{"formula": "NaBTiO4", "sg": "I-4", "case": "(100) surface, 4.9 Å thick", "xc": "r²SCAN", "calculated bandgap energy [eV]": 4.33}
{"formula": "Sc3Ru2Al", "sg": "P4/mmm", "case": "(110) surface, 9.1 Å film", "xc": "HSE", "calculated bandgap energy [eV]": 0.00}
{"formula": "Bi2SSe2", "sg": "C2/m", "xc": "HISS", "calculated bandgap energy [eV]": 0.99}
{"formula": "MgVRu2", "sg": "P4/mmm", "case": "(110) surface, 8.4 Å thick", "xc": "HSE", "calculated bandgap energy [eV]": 0.00}
{"formula": "In3Cu2Co2Sb3", "sg": "P3m1", "case": "(11-20) surface, 8.3 Å thick", "xc": "DFT-LDA", "calculated bandgap energy [eV]": 0.00}
{"formula": "InGaSeTe", "sg": "P3m1", "case": "isolated sheet, thickness of 3 layers", "xc": "HSE06+D3", "calculated bandgap energy [eV]": 0.70}
{"formula": "Hf3Al2", "case": "(100) thin film, thickness of about 11 Å, with substitution of the outermost Al by In", "xc": "r²SCAN", "calculated bandgap energy [eV]": 0.00}
{"formula": "Ru2Co2NiSi10", "case": "(110) thin film, ~9 Å thick, indexed on the ordered crystal's axes, outermost Co replaced by V", "xc": "HSE", "calculated bandgap energy [eV]": 0.00}
{"formula": "Mg6Pt5Ag", "sg": "P2/m", "xc": "HISS", "calculated bandgap energy [eV]": 0.00}
{"formula": "TiSnS3Se", "sg": "Pm", "case": "isolated sheet, 1 monolayer", "xc": "DFT-LDA", "calculated bandgap energy [eV]": 0.38}
{"formula": "PbI2", "sg": "Cmc2_1", "xc": "DD-r²SCANH", "calculated bandgap energy [eV]": 3.41, "expt.": "PbI2 (hexagonal, P-3m1): band gap 2.57 eV"}
{"formula": "Fe2C", "case": "(010) film, about 10 Å thick, with Cr for the outermost Fe", "xc": "r²SCAN", "calculated bandgap energy [eV]": 0.00}
{"formula": "La3NTeSe", "sg": "P2_1/m", "case": "(010) surface, 8.4 Å thick", "xc": "GGA-PBEsol", "calculated bandgap energy [eV]": 0.00}
{"formula": "CuGeO3", "sg": "P2_1/c", "case": "(010) surface, 10.1 Å thick", "xc": "HSE", "remark": "doubtful: two programs disagree under PBEsol", "calculated bandgap energy [eV]": 3.17, "expt.": "bulk CuGeO3 (Pmma): optical gap 3.5 eV (roughly, at an unstated temperature, from the absorption edge)"}
{"formula": "BaLaMg5Si3", "sg": "Imm2", "xc": "r²SCAN", "calculated bandgap energy [eV]": 0.00}
{"formula": "VRu2Zn", "sg": "Fm-3m", "case": "(110) surface, 6.3 Å thick", "xc": "HSE", "calculated bandgap energy [eV]": 0.00}